DFT results

crystal & space group & case & observed & theory & remark & volume per atom [A^3/atom] \\
\hline
Na$_2$CO$_3$ & C2/m, No. 12 & +1.5% isotropic strain within the (001) plane & unstrained Na2CO3 (C2/m): volume 11.52 Å³/atom (diffraction) & r2SCAN & - & 11.4 \\
HfNbN2 & Imma & - & - & MACE-MPA-0 (machine-learned potential) & - & 11.4 \\
zirconium hafnium sulfide Zr$_2$HfS$_6$ & P$\bar{3}$m1, No. 164 & - & - & SevenNet-0 (machine-learned potential) & - & 20.4 \\
ordered Sn$_{0.125}$Ge$_{0.875}$ & Cm, No. 8 & +2% isotropic strain within the (001) plane & - & CHGNet 0.3.0 (machine-learned potential) & - & 25.5 \\
iron niobium selenide FeNbSe$_4$ & P$\bar{6}$m2, No. 187 & +1.2% isotropic strain within the (0001) plane & - & rev-vdW-DF2 & - & 20.7 \\
calcium tin zirconium selenide CaSnZr$_2$Se$_6$ & P4/mmm, No. 123 & - & - & PBE & - & 28.4 \\
titanium ruthenium oxide TiRuO$_3$ & R3c, No. 161 & - & - & PBE & - & 10.4 \\
LuTaS2Se2 & Pm & - & - & r2SCAN+D3(BJ) & - & 23.6 \\
open-framework Si (Si24) & - & [010] axis strained uniaxially by -1.2% & unstrained Si (Fd-3m): volume 20.02 Å³/atom (diffraction) & PBE & - & 21.8 \\
ScInN2 & I41/amd & - & - & SevenNet-0+D3(BJ) (machine-learned potential) & - & 12.0 \\
ordered CdS$_{0.5}$Se$_{0.5}$ & P1, No. 1 & - & - & Stillinger-Weber (force field) & - & 26.2 \\
InB$_5$As$_6$ & Amm2, No. 38 & - & - & LDA & - & 19.1 \\
Mo3InTe3 & P63/m & +2% uniaxial strain along [11-20] & - & r2SCAN & - & 26.5 \\
Ti-Co compound TiCo & Pm$\bar{3}$m, No. 221 & +1.5% isotropic strain within the (001) plane & - & PBEsol & - & 12.8 \\
copper tin sulfide Cu$_2$SnS$_3$ & Cc, No. 9 & -0.8% isotropic strain within the (100) plane & unstrained Cu2SnS3 (Cc): volume 20.11 Å³/atom (diffraction) & PBEsol & - & 19.4 \\
In2GaSb3 & Imm2 & - & - & PBEsol & - & 32.5 \\
defect chalcopyrite In$_2$ZnTe$_4$ & - & +1% isotropic strain within the (001) plane & - & PET-OMAD-S (machine-learned potential) & - & 33.0 \\
molybdenum tin sulfide Mo$_3$SnS$_8$ & Pmm2, No. 25 & +2.4% isotropic strain within the (010) plane & - & GFN1-xTB (tight binding) & doubtful: it relaxed to a cell whose proportions differ from the given one's by over 8% & 18.8 \\
Nb2AsP & Imm2 & -1.5% uniaxial strain along [010] & - & optB88-vdW & - & 17.1 \\
bismuth gallium oxide BiGaO$_3$ & R$\bar{3}$c, No. 167 & - & - & SevenNet-0 (machine-learned potential) & - & 12.0 \\
BiNaSeTe & P3m1, No. 156 & - & - & PBEsol & - & 35.3 \\
β-Si$_3$N$_4$ & - & -1.6% isotropic strain within the (0001) plane & unstrained Si3N4 (P63/m): volume 10.39 Å³/atom (200 K, diffraction) & PBEsol & - & 10.2 \\
hafnium tin oxide Hf$_3$SnO$_8$ & Pmm2, No. 25 & - & - & SevenNet-0 (machine-learned potential) & - & 11.5 \\
Ru & - & +0.5% isotropic strain within the (0001) plane & unstrained Ru (P63/mmc): volume 13.55 Å³/atom (diffraction) & GFN1-xTB (tight binding) & - & 14.2 \\